First-principles data

Compound; Symmetry; Method; V/N [Å^3/atom]; expt.
Y2ReC2; Pnma; r²SCAN+rVV10; 16; -
La4S2Br3; P-3m1; r²SCAN+rVV10; 29; -
post-perovskite CaPtO3; -; r2SCAN; 11; volume 11.40 Å³/atom (diffraction)
CaPt2In3; C2/m; r2SCAN; 22; -
Mg3V2O8; Cmce; HSE06; 11; -
V4GaC3; P6_3/mmc; PBEsol; 10; -
thenardite-type cadmium orthosilicate; -; r²SCAN+rVV10; 12; -
Sc3SiN; P4/mbm; r2SCAN; 16; -
NbSeS; P-3m1; rev-vdW-DF2; 20; -
calcium pyrosulfate; P2_1/c; r2SCAN; 16; -
Sr3Al3N5; P-1; r2SCAN; 15; -
YTa3N6; Pnma; r2SCAN; 12; -
Ga16Mo7O42(SO6); Fmmm; r²SCANh; 10; -
Ne63Cu; Fm-3m; rev-vdW-DF2; 22; -
Rb2Pd3PtO6; R-3m; r2SCAN; 18; -
CeThSi; I4/mmm; r²SCAN+rVV10; 25; -